Q: What does vdW-DF3-opt2 give for HgAl2Se2 (R-3m)?
A: The volume per atom is 27.2 Å³/atom.

Q: What does r2SCAN+rVV10 give for MgIn2N2 (R-3m)?
A: The volume per atom is 14.4 Å³/atom.

Q: What does optB86b-vdW give for InAsSe (Pnma)?
A: The volume per atom is 26.7 Å³/atom.

Q: What does rev-vdW-DF2 give for Ho2Te5 (Cmcm)?
A: The volume per atom is 29.1 Å³/atom.

Q: What does DFT (r2SCAN) give for Ta3Ga (P42/n)?
A: The volume per atom is 17.4 Å³/atom.

Task: estimate the r2SCAN+rVV10 result for TlAgO2 (R-3m).
Answer: volume per atom 16.0 Å³/atom

Task: estimate the DFT (r2SCAN) result for MgCN2 (I-42d).
Answer: volume per atom 13.8 Å³/atom

Q: What does DFT (r2SCAN) give for Ag5InSn (C2/c)?
A: The volume per atom is 19.2 Å³/atom.

Task: estimate the r2SCAN+D4 result for Pt2AlTe6 (P-31m).
Answer: volume per atom 26.6 Å³/atom

Task: estimate the r2SCANh result for CaAg8Zn15Al8O32 (I-4).
Answer: volume per atom 12.2 Å³/atom

Task: estimate the r2SCAN+rVV10 result for V5Se8 (C2/m).
Answer: volume per atom 19.9 Å³/atom

Q: What does DFT (r2SCAN) give for TlSbTe2 (R-3m)?
A: The volume per atom is 34.2 Å³/atom.
In experiments on it, the volume is 32.93 Å³/atom (diffraction).

Task: estimate the DFT (r2SCAN) result for Mg4AuTi5O16 (P1).
Answer: volume per atom 11.1 Å³/atom

Q: What does DFT (r2SCAN) give for AcAl12 (I4/mmm)?
A: The volume per atom is 18.1 Å³/atom.

Task: estimate the DFT (r2SCAN) result for Ag2W2O7 (P-1).
Answer: volume per atom 13.7 Å³/atom
Experimentally, it has a volume of 13.88 Å³/atom (diffraction).

Task: estimate the DFT (r2SCAN) result for CsCl-type YSb (Pm-3m) (non-spin-polarized).
Answer: volume per atom 27.5 Å³/atom
Experiment gives YSb (Fm-3m) a volume of 29.28 Å³/atom (diffraction).

Q: What does HSEsol give for ordered In0.75Al0.25P (P-43m)?
A: The volume per atom is 23.7 Å³/atom.

Q: What does r2SCAN+rVV10 give for Sc7Hg2Te2 (Imm2)?
A: The volume per atom is 23.6 Å³/atom.

Task: estimate the DFT (r2SCAN) result for ScNiSi (Pnma).
Answer: volume per atom 14.7 Å³/atom
As measured, it has a volume of 14.81 Å³/atom (diffraction).

Q: What does DFT (r2SCAN) give for CrNi15Sb4 (P4/mmm)?
A: The volume per atom is 12.3 Å³/atom.

Q: What does DFT (r2SCAN) give for LaUO4 (R-3m)?
A: The volume per atom is 14.0 Å³/atom.

Q: What does DFT (r2SCAN) give for TiO (Fm-3m) (non-spin-polarized)?
A: The volume per atom is 9.6 Å³/atom.
Experimentally, TiO (Fm-3m) has a volume of 9.11 Å³/atom (diffraction).

Task: estimate the DFT (r2SCAN) result for Ca5Zr3F22 (P21212).
Answer: volume per atom 12.2 Å³/atom
In experiments on Ca5Zr3F22 (P21212), the volume is 12.21 Å³/atom (296 K, diffraction).

Q: What does DFT (r2SCAN) give for Ti2S (Pnnm)?
A: The volume per atom is 14.6 Å³/atom.
In the lab, Ti2S (Pnnm) shows a volume of 14.72 Å³/atom (diffraction).